{"compound": "K2C3O3N3H", "space_group": "Cmcm", "method": "r2SCAN", "incompressibility [GPa]": 34}
{"compound": "KMo2(P2O7)2", "space_group": "P-1", "method": "r2SCAN+U", "incompressibility [GPa]": 63}
{"compound": "ScVMo", "space_group": "Imma", "method": "r2SCAN", "incompressibility [GPa]": 121}
{"compound": "Hf3Al4C6", "space_group": "R-3m", "method": "r2SCAN", "incompressibility [GPa]": 205}
{"compound": "Sc3CO2", "space_group": "Immm", "method": "r2SCAN", "incompressibility [GPa]": 182}
{"compound": "copper(I) tetracyanoborate", "space_group": "P-43m", "method": "r2SCAN", "incompressibility [GPa]": 68}
{"compound": "WMo", "space_group": "Fd-3m", "method": "r2SCAN", "incompressibility [GPa]": 298}
{"compound": "Ba2MnO3", "space_group": "C2/c", "method": "r2SCAN", "incompressibility [GPa]": 80}
{"compound": "Heusler Ni2FeSi", "method": "r2SCAN", "incompressibility [GPa]": 213}
{"compound": "cubic double perovskite strontium magnesium tungstate", "system": "no spin", "method": "r2SCAN", "incompressibility [GPa]": 148}
{"compound": "K2NaAlO3", "space_group": "C2/m", "method": "r2SCAN", "incompressibility [GPa]": 52}
{"compound": "NaCl-type magnesium selenide", "experimental value": "bulk modulus 62.8 GPa (powder, energy-dispersive X-ray diffraction under pressure)", "method": "r2SCAN+rVV10", "incompressibility [GPa]": 68}
{"compound": "Cu2BeGeSe4", "space_group": "I-4", "method": "r2SCAN", "incompressibility [GPa]": 72}
{"compound": "Li6Zr2O7", "space_group": "C2/c", "method": "r2SCAN", "incompressibility [GPa]": 117}
{"compound": "Ra3Ge4P6", "space_group": "P21/m", "method": "r2SCAN", "incompressibility [GPa]": 48}
{"compound": "CaLaFeSnO6", "space_group": "Pc", "method": "r2SCAN+rVV10", "incompressibility [GPa]": 175}
{"compound": "manganese(II) arsenate", "space_group": "P21/c", "method": "r2SCAN+U", "incompressibility [GPa]": 76}
{"compound": "Co2FeGa", "space_group": "Fm-3m", "method": "r2SCAN", "incompressibility [GPa]": 203}
{"compound": "cobalt manganite", "space_group": "I41/amd", "method": "r2SCAN+U", "incompressibility [GPa]": 155}
{"compound": "iron diarsenide", "space_group": "Pnnm", "method": "r2SCAN", "incompressibility [GPa]": 150}
{"compound": "ditungsten boride", "space_group": "I4/mcm", "method": "r2SCAN", "incompressibility [GPa]": 348}
{"compound": "Ga4As3N", "space_group": "P-43m", "method": "r2SCAN", "incompressibility [GPa]": 88}
{"compound": "half-Heusler titanium cobalt antimonide", "method": "r2SCAN", "incompressibility [GPa]": 154}
{"compound": "CdMnTe2", "space_group": "R3m", "experimental value": "Cd0.5Mn0.5Te (alloy, zincblende, F-43m): bulk modulus 40 GPa (ultrasonic)", "method": "r2SCAN+rVV10", "incompressibility [GPa]": 42}